Simulation summary

crystal	space group	system	theory	result	lab value
RbKCdH4	Cmcm	-	r²SCAN	mean Bader effective charge QB of Rb 0.81 e; mean Bader effective charge QB of K 0.82 e; mean Bader effective charge QB of Cd 0.52 e; mean Bader effective charge QB of H -0.54 e	-
strontium manganese niobium oxide (Sr3Mn2NbO9)	P-3m1, No. 164	-	r2SCAN+U	formation energy relative to the convex hull 0.0 meV atom⁻¹; mass density 5.64 g/cc	-
UAsTe	P4/nmm, No. 129	-	r2SCAN+rVV10	lightness (L*) 65; a* (CIELAB colour) 2; colour coordinate b* -3; colour coordinate C* (CIELAB) 3	-
La-Ni-Ga compound LaNiGa	C2/m, No. 12	-	r²SCAN	ρ × λ (worst axis) 27.3 ×10⁻¹⁶ Ω m²	-
Y-Ni-Al compound YNi2Al2	I4/mmm, No. 139	-	r²SCAN	free-carrier plasma energy without interband screening 5.92 eV; smallest principal Drude plasma energy ħω_p 4.60 eV; energy of the lowest plasmon mode 15.11 eV; quasi-static Q_LSPR (−ε1/ε2) at 633 nm 0.56; solar-weighted absorptance of an optically thick sample 33 %; visible light transmittance of a 10 nm film 33 %	-
Sr-Pd-Au-Sn compound Sr2Pd4AuSn3	P-4m2, No. 115	-	r²SCAN	imaginary part of the dielectric constant due to interband transitions at 3 eV 6.5; imaginary part of the dielectric constant due to interband transitions at 5 eV 5.5	-
C20H16FeN6O10	P-1, No. 2	-	HSE06	computed bandgap energy 2.18 eV	-
magnesium cadmium platinum oxide (MgCdPtO4)	Imma, No. 74	-	r²SCAN	r²SCAN bandgap excluding SOC 1.37 eV	-
Zr-Pt-Cu compound Zr2PtCu	P2_1/m, No. 11	-	r²SCAN	spectral reflectance R(λ) at 450 nm 41 %; spectral reflectance R(λ) at 550 nm 51 %; spectral reflectance R(λ) at 633 nm 58 %; spectral reflectance R(λ) at 650 nm 59 %	-
Ni-Ir-Cu compound NiIrCu	Cmcm, No. 63	-	r²SCAN	ρ × λ (worst axis) 16.9 ×10⁻¹⁶ Ω m²	-
Ba2Rh3PtSb4	P-4m2	121Sb Mössbauer spectrum	r²SCAN	average isomer shift relative to InSb 1.07 mm/s	-
Zr5Sb3	Pnma	-	r²SCAN	enthalpy of formation -0.78 eV per atom	-
Na3LuSi2O7	P6_3/m, No. 176	-	r²SCAN	average volume per atom 13.2 Å^3/atom	volume = 13.41 Å³/atom (diffraction)
calcium zinc nitride (Ca4Zn2N)	I4_1/amd, No. 141	-	r²SCAN	average volume per atom 23.6 Å^3/atom	-
C14H12Br2CdN4S2	P-1, No. 2	-	r2SCAN+rVV10	mean Bader effective charge QB of Cd 1.10 e; mean Bader effective charge QB of C 0.22 e; mean Bader effective charge QB of N -1.39 e; mean Bader effective charge QB of H 0.19 e; mean Bader effective charge QB of S 0.15 e; mean Bader effective charge QB of Br -0.62 e	-
KCdClF2	P4/mmm, No. 123	-	r²SCAN	enthalpy of formation -2.33 eV per atom	-